PbF4 (I4/mmm), neutral V_F (1-fold site), supercell of 25 atoms by PBE+D3(BJ) → calculated largest energy gap near the Fermi level 0.938 eV, calculated HOMO-LUMO gap 0.000 eV
ordered AlP0.25As0.75 (Pmm2), neutral As_Al (next to 2 As and 2 P), supercell of 32 atoms by revPBE+D3(BJ) (remark: doubtful) → calculated largest energy gap near the Fermi level 0.376 eV
ordered La2Hf0.5Zr1.5O7 (R-3m) by r²SCAN → calculated largest energy gap near the Fermi level 4.585 eV, calculated HOMO-LUMO gap 4.585 eV
ordered ZnS0.5Se0.5 (P3m1), I_Se (site 2 of 2), sublattice concentration 1/8 by LDA → calculated largest energy gap near the Fermi level 1.292 eV, calculated HOMO-LUMO gap 0.000 eV
WMo3S8 (P-6m2) by PBE+D3(BJ) → calculated largest energy gap near the Fermi level 0.757 eV, calculated HOMO-LUMO gap 0.757 eV
ordered CdSe0.5Te0.5 (R3m) by r²SCAN+rVV10 → calculated largest energy gap near the Fermi level 0.589 eV, calculated HOMO-LUMO gap 0.589 eV
Al3GaO6 (Cm), neutral O vacancy (site 2 of 6), 30-atom cell by GGA-PBEsol → calculated largest energy gap near the Fermi level 3.015 eV, calculated HOMO-LUMO gap 3.015 eV; vs lab value: Al3GaO6 (alloy, R-3c): band gap = 7.88 eV (film, XPS energy-loss onset)
SnHfGe2O8 (C2), neutral V_Ge (site 1 of 2), supercell of 24 atoms by HSE06@PBE (remark: doubtful) → calculated largest energy gap near the Fermi level 2.172 eV